Simulation summary

| formula | space group | case | expt. | theory | remark | result |
|---|---|---|---|---|---|---|
| karrooite (MgTi2O5) | - | Ta(Mg) defect, site fraction 1/6 | - | DFT (r2SCAN) | doubtful | total spin moment ms of the cell 1 μB |
| tetragonal ZnGa2Po4 | I-42m | - | - | DFT-PBEsol | - | formation energy -0.13 eV per atom |
| monoclinic RbGaCr2O8 | C2/m | Sr(Rb) defect, site fraction 1/4 | - | r2SCAN+rVV10 | - | total spin moment ms of the cell 1 μB; largest atomic spin magnetic moment 0.330 μB |
| orthorhombic TaMo2BC | Pmc21 | - | - | DFT-PBEsol | - | incompressibility 301 GPa |
| rhombohedral NaGeP | R3m | neutral Va(P) defect, relative to the pure elements, supercell of 48 atoms | - | hybrid DFT (HSE06) | doubtful: it includes the strain energy of another functional's geometry | E_form 2.73 eV |
| trigonal Li2TeF6 | P312 | - | - | DFT (r2SCAN) | - | hole effective mass mh* harmonically averaged over directions 2.061 m_0 |
| Ti4Cu9Ag3 | Pm-3m | - | - | DFT-PBEsol | - | atomic volume 13.4 Å3/atom |
| Mg2Cu3Zn | P63/mmc | neutral Mg-on-Zn antisite, 36-atom cell | - | HISS | - | average DOS within approximately ±0.4 eV of the Fermi level 0.279 states/eV per atom |
| Zr4VN4 | I4/m | (101) surface, 7.6 Å film | - | rev-vdW-DF2 | - | WF 3.44 eV |
| triclinic In2AlAsSb2 | P1 | - | - | TASK | doubtful | RI at 589 nm 3.710 |
| (100) tetragonal BaAuAl2Ge surface | I4mm | d_slab = 8.9 Å | - | hybrid DFT (HSE06) | - | computed VBM–CBM gap 0.00 eV |
| MnPdO4 | - | Cl(O) defect (next to 2 Mn and 1 Pd) in a sheet, site fraction 1/24 | - | hybrid DFT (HSE06) | not the ground state | computed ε(lowest unoccupied) − ε(highest occupied) 1.551 eV; total spin moment ms of the cell 17 μB; largest atomic spin magnetic moment 2.819 μB |
| scheelite-type BaMoO4 | I41/a | - | volume = 16.67 Å³/atom (298 K, diffraction) | DFT-PBEsol | - | atomic volume 16.4 Å3/atom |
| Ba3Au2Ge4 | - | thin (001)-oriented layer, thickness: approx. 9 Å, indexing: ordered cell | - | DFT (r2SCAN) | - | WF 3.24 eV |
| rhombohedral Ga7P6As | R3m | neutral P(Ga) defect (site 2 of 7), relative to the pure elements, supercell of 42 atoms | - | PET-MAD-S 1.6 (machine-learned potential) | - | E_form 2.76 eV |
| TiVCSi | Pmm2 | neutral V-on-Ti antisite (12-fold site), 32-atom cell | - | hybrid DFT (HSE06) | - | average DOS within approximately ±0.4 eV of the Fermi level 0.406 states/eV per atom |
| SrMg5P4 | P-3m1 | neutral P vacancy (7-fold site), 40-atom cell | - | DFT-PBEsol | doubtful: the k-mesh, or the interpolation on it, may be too coarse | total spin moment ms of the cell 0.919 μB; largest atomic spin magnetic moment 0.047 μB |
| hexagonal Rh2Al5 | P63/mmc | Pd(Al) defect (next to 8 Al and 4 Rh), site fraction 1/20 | - | rev-vdW-DF2 | - | average DOS within approximately ±0.4 eV of the Fermi level 0.317 states/eV per atom |
| wurtzite InP | - | Na(In) defect, site fraction 1/18 | InP (P63mc): band gap = 1.42 eV (nanostructure, 300 K, photoluminescence) | DFT (LDA) | doubtful: the moment doesn't fit the electron count, so bands are partly filled on this k-mesh | computed widest DOS gap near the Fermi level EF 0.502 eV; computed ε(lowest unoccupied) − ε(highest occupied) 0.000 eV |
| (110) tetragonal WMo2Cr surface | P4mm | d_slab = 6.5 Å | - | r2SCAN+rVV10 | - | WF 4.87 eV |
| (10-10) hexagonal TaIrAl surface | P-62m | d_slab = 6.4 Å | - | hybrid DFT (HSE06) | doubtful: it includes the strain energy of another functional's geometry | surface formation energy 2.82 J m⁻² |
| hexagonal Y5Ge3 | P63/mcm | K(Y) defect (8-fold site), site fraction 1/20 | - | hybrid DFT (HSE06) | - | ΔE_sub 2.28 eV |
| tetragonal Hf2TaNbC4 | I4/mmm | - | - | DFT (r2SCAN) | - | a-axis length 4.552 Å; unit-cell parameter c 9.087 Å |
| monoclinic TaSn2S4Se2 | Cm | - | - | rVV10 | - | average DOS within approximately ±0.2 eV of the Fermi level 0.239 states/eV per atom; isotropic shear modulus μ (Hill approximation) 17.44 GPa; aggregate Young's modulus Y (VRH) 44.12 GPa; νH 0.265 |
| triclinic Cs3Te2Se2 | P-1 | - | - | hybrid DFT (HSE06) | - | average DOS within approximately ±0.2 eV of the Fermi level 0.083 states/eV per atom |
| orthorhombic Sc2Cu2Sn | Cmmm | - | - | DFT (LDA) | doubtful: it includes the strain energy of another functional's geometry | formation energy -0.45 eV per atom |
| triclinic HfZr2Pd4As4 | P1 | neutral Zr(i) defect, cell size N_atoms = 33 | - | DFT (r2SCAN) | - | average DOS within approximately ±0.4 eV of the Fermi level 0.383 states/eV per atom |
| rhombohedral InAl4As4Sb | R3m | - | - | DFT (r2SCAN) | - | a-axis length 4.144 Å; unit-cell parameter c 50.86 Å |
| monoclinic SrTiF5 | C2/c | neutral Va(Ti) defect, cell size N_atoms = 28 | - | DFT-PBEsol | - | total spin moment ms of the cell 0.000 μB; largest atomic spin magnetic moment 0.000 μB |
| trigonal Ga6N2P3As | P3m1 | Se(As) defect, site fraction 1/4 | - | r2SCAN+rVV10 | doubtful | ΔE_sub 0.02 eV |
| monoclinic HfS2Br2 | C2/m | - | - | HSE12 | - | computed Eg (direct) 2.941 eV; hole effective mass mh* harmonically averaged over directions 2.572 m_0 |
| alpha-Ta2C | P-3m1 | Zn(Ta) defect, site fraction 1/18 | - | OFR2 | doubtful: it includes the strain energy of another functional's geometry | ΔE_sub 2.97 eV |